Simulation summary

Calculations on Hf<sub>4</sub>CN<sub>3</sub> (C2/c, no. 15) (shear strain of +4.5% between the [010] and [100] directions) with PBEsol yield a DOS near E<sub>F</sub> (about ±0.4 eV) of 0.258 states/eV per atom, an elastic strain energy of 12.99 meV atom⁻¹ and a shear stress τ of 8.028 GPa.
Calculations on ZnHgCd<sub>4</sub>Te<sub>6</sub> (P3m1, no. 156) with PET-OMAD-S (machine-learned potential) yield a polycrystalline shear modulus in the Voigt-Reuss-Hill approximation of 14.02 GPa, a Young's modulus (Voigt–Reuss–Hill average) of 37.76 GPa, a C<sub>11</sub> of 59.68 GPa, a C<sub>12</sub> of 34.71 GPa, a C<sub>13</sub> of 26.37 GPa and a C<sub>33</sub> of 75.18 GPa.
Calculations on spinel CdCr2S4 (Fd-3m) with r²SCAN yield a highest spin moment of any atom of 3.040 μB. Experiment gives CdCr2S4 (Fd-3m) an ordered moment of 3 μB (normal cubic spinel, single crystal, for Cr, 2 K, SQUID magnetometry).
With r2SCAN+rVV10, we obtain for PbS<sub>2</sub> (P6<sub>3</sub>mc, no. 186) (lattice fixed to that of SnS<sub>2</sub>) a calculated bandgap of 0.33 eV.
Calculations on Mg3Fe2Ce (P6/mmm, #191) (constrained to the CeFe2Al3 lattice) with r2SCAN+SOC (remark: doubtful) yield a DOS near E<sub>F</sub> (about ±0.4 eV) of 1.332 states/eV per atom, a highest spin moment of any atom of 2.508 μB and a largest single-atom μ<sub>orb</sub> (magnitude) of 0.214 μB.
With PBEsol+D3(BJ)-ATM+SOC, we obtain for Sb<sub>2</sub>InSn (P4/mmm, no. 123) (-1% biaxial strain parallel to (001)) a mean in-plane normal stress in the tension-positive convention of -1.935 GPa.
With LDA, we obtain for L1₂-ordered AgPt<sub>3</sub> (+1% axial strain in the [110] direction) (remark: doubtful) a DOS near E<sub>F</sub> (about ±0.2 eV) of 0.953 states/eV per atom.
With r²SCAN, we obtain for Ti3Mo (I4/mmm) an atomic volume of 16.4 Å³/atom.